Simulation summary

Nb3Mo3SnGe (R3)
functional: WC
volume: 16.6 Å³ per atom

MgGe2 (P6/mmm)
functional: MS-B86bl
volume: 19.3 Å³ per atom

BaSnCuSe3 (P21/m), -1% biaxial strain in the (010) plane
functional: PBEsol
volume: 25.8 Å³ per atom

C3ClN (P21/m), at 1.5 GPa
functional: r²SCAN+D3(BJ)
volume: 15.4 Å³ per atom

Sc6Ru4FeCo (P4/mmm), +1% uniaxial strain along [100]
functional: CHGNet 0.3.0 (machine-learned potential)
volume: 16.3 Å³ per atom

molybdenum diselenide (C2/m), at 1.5 GPa
functional: GFN1-xTB (tight binding)
remark: doubtful: it relaxed to a cell whose proportions differ from the given one's by over 8%
volume: 19.6 Å³ per atom

ordered Ga0.375Al0.625N (Pm), Pm order with 50% unlike pairs
functional: SevenNet-0+D3(BJ) (machine-learned potential)
volume: 10.8 Å³ per atom

tungsten disilicide (Pnma)
functional: LDA
volume: 13.9 Å³ per atom
experiment: WSi2 (I4/mmm): volume = 13.48 Å³/atom (diffraction)

Cr3Hf2Ta3C8 (P2/m), +1.5% uniaxial strain along [001]
functional: PBEsol
volume: 10.4 Å³ per atom

Co7Sn (Fm-3m)
functional: LDA
volume: 11.1 Å³ per atom

Ge8SiC7 (P3m1), +0.8% biaxial strain in the (0001) plane
functional: rev-vdW-DF2
volume: 14.0 Å³ per atom

HfSn2SSe5 (P3m1)
functional: PET-OMat-S+D3(BJ) (machine-learned potential)
volume: 24.9 Å³ per atom

Ta3NbO10 (Cm), -1.6% biaxial strain in the (001) plane
functional: PBEsol
volume: 13.5 Å³ per atom

C10H6As4O4 (Fmmm)
functional: r²SCAN+D3(BJ)
remark: doubtful
volume: 14.7 Å³ per atom

Li2CaPbCl6 (R3), -1.5% uniaxial strain along [0001]
functional: HSE06
volume: 24.4 Å³ per atom

YUO4 (P4/mmm), +1.6% biaxial strain in the (001) plane
functional: PBEsol
volume: 12.6 Å³ per atom

ordered W0.75Mo0.25O3 (I4mm), +2% biaxial strain in the (110) plane
functional: PBEsol
volume: 14.3 Å³ per atom

Ge6SiC (P3m1), -2.4% biaxial strain in the (0001) plane
functional: GFN1-xTB (tight binding)
volume: 20.5 Å³ per atom

Rb2CoF4 (I4/mmm), +1% uniaxial strain along [110]
functional: r2SCAN
volume: 16.7 Å³ per atom

Ca2Ni3Ga (R-3m)
functional: BEEF-vdW
volume: 16.9 Å³ per atom

Ca2Ir4InGe3 (P-4m2), -2.4% uniaxial strain along [001]
functional: r²SCAN+D3(BJ)
volume: 18.4 Å³ per atom

GeBi2S2Te2 (Pmm2), at 1 GPa
functional: B3LYP
volume: 32.5 Å³ per atom

SnInO4 (I-4m2), -1.2% biaxial strain in the (110) plane
functional: r2SCAN
volume: 14.3 Å³ per atom

CSi4 (I41/amd)
functional: HSEsol
volume: 15.5 Å³ per atom